With r2SCAN+D3(BJ), we obtain for Zr$_{2}$Hf$_{2}$S$_{3}$Se$_{5}$ (Pm) a unit cell dimension a of 6.448 Å, a lattice parameter b of 3.724 Å and a c-axis lattice parameter of 12.16 Å.

With r2SCAN meta-GGA, we obtain for Cd at the Mg position in PtLaMg (P4/nmm) (1 out of 8) a unit cell dimension a of 4.238 Å, a c-axis lattice parameter of 7.898 Å, an average distance from the dopant site to its 8 nearest neighbors of 2.955 Å and a relative variation of the volume per atom of 0.269 %.

Calculations on D019 Ir$_{3}$Mo with r2SCAN meta-GGA yield a unit cell dimension a of 5.503 Å, a c-axis lattice parameter of 4.387 Å, a ρ of 19.41 g cm⁻³, a mean nearest-neighbor separation of 2.707 Å and a minimum atomic pair distance r$_{min}$ of 2.707 Å. In experiments on Ir3Mo (P63/mmc), a = 5.487, c = 4.385 Å (polycrystal, X-ray powder diffraction).

With HSE06 hybrid DFT, we obtain for Bi at the Mg position in magnesium orthosilicate (Mg$_{2}$SiO$_{4}$) (Fd$\bar{3}$m) (6.25% Bi doping) a unit cell dimension a of 8.171 Å, an average distance from the dopant site to its 6 nearest neighbors of 2.340 Å and a relative variation of the volume per atom of 4.158 %.

With r2SCAN meta-GGA, we obtain for SnGaAg$_{4}$ (C2/m) a unit cell dimension a of 7.161 Å, a lattice parameter b of 17.59 Å and a c-axis lattice parameter of 4.759 Å.

Calculations on Zn$_{4}$CdS$_{4}$Se (I$\bar{4}$m2) with HSE06 hybrid DFT yield a unit cell dimension a of 3.931 Å, a c-axis lattice parameter of 27.98 Å, a ρ of 4.464 g cm⁻³, a mean nearest-neighbor separation of 2.389 Å and a minimum atomic pair distance r$_{min}$ of 2.362 Å.

Calculations on Ga at the Sn position in chalcopyrite cadmium tin phosphide (I$\bar{4}$2d) (1 out of 10) with r2SCAN meta-GGA yield a unit cell dimension a of 5.907 Å, a c-axis lattice parameter of 11.54 Å, an average distance from the dopant site to its 4 nearest neighbors of 2.378 Å and a relative variation of the volume per atom of -1.314 %.

With r2SCAN meta-GGA, we obtain for AlPtCaBa (R3m) a unit cell dimension a of 4.366 Å and a c-axis lattice parameter of 24.54 Å.

With r2SCAN meta-GGA, we obtain for Co at the Ir position in AgIrSc$_{2}$ (P4/mmm) (1 out of 8) a unit cell dimension a of 4.707 Å, a c-axis lattice parameter of 3.228 Å, an average distance from the dopant site to its 14 nearest neighbors of 3.028 Å and a relative variation of the volume per atom of -0.344 %.

Calculations on Cd at the In position (site 5 of 6) in In$_{6}$Au$_{5}$Sb$_{4}$ (P1) (1 out of 12) with DFT (PBEsol) yield a unit cell dimension a of 4.673 Å, a lattice parameter b of 8.064 Å, a c-axis lattice parameter of 10.50 Å, an average distance from the dopant site to its 10 nearest neighbors of 3.102 Å and a relative variation of the volume per atom of -0.461 %.

Calculations on Cd at the Cu position in SnCu$_{2}$Te$_{3}$ (Cm) (1 out of 10) with r2SCAN meta-GGA yield a unit cell dimension a of 7.555 Å, a lattice parameter b of 13.08 Å, a c-axis lattice parameter of 4.432 Å, an average distance from the dopant site to its 4 nearest neighbors of 2.830 Å and a relative variation of the volume per atom of 2.900 %.

With r2SCAN meta-GGA, we obtain for AlGa$_{2}$ (P4/mmm) a unit cell dimension a of 2.944 Å, a c-axis lattice parameter of 6.142 Å, a ρ of 5.190 g cm⁻³, a mean nearest-neighbor separation of 2.601 Å and a minimum atomic pair distance r$_{min}$ of 2.523 Å.